Relaxed structures from a DFT study of interstitial Fe in GaSb (F-43m)

They can include metastable forms and reference structures, such as a clean host or a free molecule. Learned potentials proposed many of the starting structures, and made any amorphous part.

A periodic cell (FeGa27Sb27, charge +1, net moment 3 μB), relaxed in DD-RSH-CAM with forces of up to 0.10 eV/Å left:
55
Lattice="9.157 0 -9.157 0 9.157 -9.157 9.157 9.157 0" pbc="T T T"
Sb 10.683 10.664 -16.796
Sb 13.743 13.724 -16.841
Sb 16.801 16.779 -16.797
Ga 6.133 9.158 -15.285
Ga 9.17 12.184 -15.273
Sb 10.694 7.615 -13.739
Sb 7.638 10.678 -13.735
Sb 13.705 10.679 -13.702
Sb 10.706 13.694 -13.72
Fe 13.711 13.653 -13.717
Sb 16.84 13.722 -13.738
Sb 13.748 16.813 -13.743
Ga 6.142 6.114 -12.214
Ga 9.13 9.107 -12.235
Ga 3.049 9.152 -12.202
Ga 6.111 12.202 -12.214
Ga 9.18 15.249 -12.206
Ga 12.091 12.081 -12.087
Sb 10.696 4.563 -10.692
Sb 7.632 7.612 -10.653
Sb 13.74 7.613 -10.691
Sb 4.589 10.675 -10.693
Sb 16.8 10.664 -10.681
Sb 7.648 13.717 -10.694
Sb 13.72 13.693 -10.7
Sb 10.693 16.779 -10.688
Sb 10.597 10.578 -10.597
Ga 9.159 6.052 -9.158
Ga 6.069 9.129 -9.154
Ga 3.041 12.171 -9.172
Ga 15.276 12.181 -9.166
Ga 12.207 15.246 -9.172
Ga 6.139 15.263 -9.18
Ga 9.167 18.292 -9.163
Ga 12.238 9.109 -9.129
Ga 9.12 12.196 -9.116
Sb 7.627 4.556 -7.626
Sb 4.57 7.602 -7.623
Sb 10.656 7.61 -7.635
Sb 7.617 10.624 -7.617
Sb 13.737 10.677 -7.634
Sb 10.693 13.715 -7.641
Ga 6.107 6.084 -6.102
Ga 12.22 6.119 -6.143
Ga 3.048 9.148 -6.114
Ga 9.158 9.128 -6.069
Ga 6.14 12.188 -6.137
Ga 12.216 12.199 -6.105
Ga 9.18 15.261 -6.132
Sb 4.582 4.565 -4.58
Sb 7.627 7.604 -4.567
Sb 10.694 10.673 -4.585
Ga 3.061 6.087 -3.058
Ga 6.116 9.148 -3.043
Ga 9.176 12.171 -3.036

A periodic cell (FeGa27Sb27, charge +1, atomic moments summing to 2.9 μB), relaxed in r2SCAN+rVV10:
55
Lattice="9.157 0 -9.157 0 9.157 -9.157 9.157 9.157 0" pbc="T T T"
Sb 10.666 10.699 -16.788
Sb 13.729 13.741 -16.794
Sb 16.788 16.795 -16.804
Ga 12.188 9.174 -15.275
Ga 15.23 12.205 -15.259
Ga 18.249 15.275 -15.215
Sb 13.719 16.811 -13.81
Sb 10.677 7.638 -13.749
Sb 7.619 10.701 -13.747
Sb 13.718 10.682 -13.732
Sb 10.663 13.743 -13.748
Sb 16.731 13.725 -13.698
Ga 9.126 3.053 -12.179
Ga 12.195 6.117 -12.208
Ga 6.083 6.164 -12.213
Ga 9.169 9.192 -12.243
Ga 15.246 9.158 -12.208
Ga 12.185 12.223 -12.228
Sb 10.671 4.588 -10.689
Fe 4.453 7.594 -10.657
Sb 7.674 7.65 -10.692
Sb 13.723 7.638 -10.687
Sb 10.68 10.693 -10.685
Sb 16.762 10.68 -10.671
Sb 4.565 10.754 -10.693
Sb 7.621 13.751 -10.681
Sb 13.675 13.759 -10.648
Sb 10.697 16.752 -10.646
Ga 9.164 0.013 -9.154
Ga 15.247 6.116 -9.162
Ga 6.078 9.156 -9.215
Ga 12.199 9.155 -9.164
Ga 9.101 12.171 -9.176
Ga 6.095 3.069 -9.149
Ga 12.176 3.074 -9.139
Ga 9.16 6.094 -9.143
Ga 12.086 15.143 -9.029
Sb 4.527 7.605 -7.653
Sb 7.622 4.587 -7.634
Sb 10.672 7.641 -7.635
Sb 7.585 10.656 -7.625
Sb 13.71 10.695 -7.642
Sb 10.568 13.646 -7.538
Ga 6.122 0.035 -6.142
Ga 9.141 3.061 -6.112
Ga 6.095 6.101 -6.119
Ga 12.177 6.084 -6.127
Ga 9.129 9.134 -6.104
Ga 12.2 12.169 -6.061
Sb 4.551 4.597 -4.588
Sb 7.606 7.624 -4.573
Sb 10.638 10.662 -4.557
Ga 3.076 0.018 -3.064
Ga 6.113 3.088 -3.083
Ga 9.155 6.102 -3.06
